First-principles data

When Ni7Ba12(11-20) in R-3m is calculated with r²SCAN (remark: perhaps lowered by a distortion), the E_surf is 0.27 J/m².

We ran r2SCAN+rVV10 on marcasite-type NiSe2 and found that its volume per atom is 18.4 Å³/atom. In the lab, NiSe2 (Pa-3) shows a volume of 17.67 Å³/atom (diffraction).

When HfNF in P2_1/c is calculated with r²SCAN, the calculated band-gap energy is 2.92 eV.

We ran PBE on Nb2Ta3Sb4 in Cm and found that its magnetic moment is 0.00 μB/atom.

We ran r2SCAN+rVV10 on AlLaN2 in P2_1/c and found that its magnetic moment is 0.00 μB/atom.

When BeAg2Cl4 in Fd-3m is calculated with PBE0, the magnetic moment is 0.00 μB/atom.

When RhPrSi in P2_13 is calculated with r²SCAN, the volume per atom is 21.3 Å³/atom.

We ran r²SCAN on InLaS3 in Pnma and found that its elastic shear modulus is 39 GPa and its Young's modulus of elasticity is 101 GPa.

We ran PBE on ThSn2 in Cmcm and found that its ΔH_f is -0.54 eV per atom.

We ran VASP (PBEsol) on a solid solution of 50 mol% ZnTe in MgTe, P-doped at a level of 10^18 cm⁻³, after growth at 600 °C with anion share 0 and found that its acceptor ionisation energy is 0.126 eV.

We ran r²SCAN on Cu11Sc4Ba2 in P-3m1 and found that its magnetic moment is 0.00 μB/atom.

When Sc3CaCO3 in P4/mmm is calculated with r²SCAN, the calculated density is 4.03 g/cm³, the energy of cohesion is 6.44 eV per atom and the electronic DOS g(E_F) is 0.19 per eV per atom.